{"compound": "NiRuAl2", "space_group": "P4/mmm", "method": "DFT (PBEsol)", "density of states within about 0.2 eV of the Fermi level [states/eV per atom]": 0.351, "mean Fermi velocity [10⁵ m/s]": 5.318, "shear modulus (Hill average) [GPa]": 108.7, "Young's modulus (Hill average) [GPa]": 274.3, "elastic constant C11 [GPa]": 303.1, "elastic constant C12 [GPa]": 141.1}
{"compound": "cubic perovskite cesium cadmium tribromide", "measured": "CsCdBr3 (P63/mmc): optical gap 4.1 eV (experimental value quoted from earlier work)", "method": "PBE0@PBE", "calculated smallest direct gap [eV]": 2.935}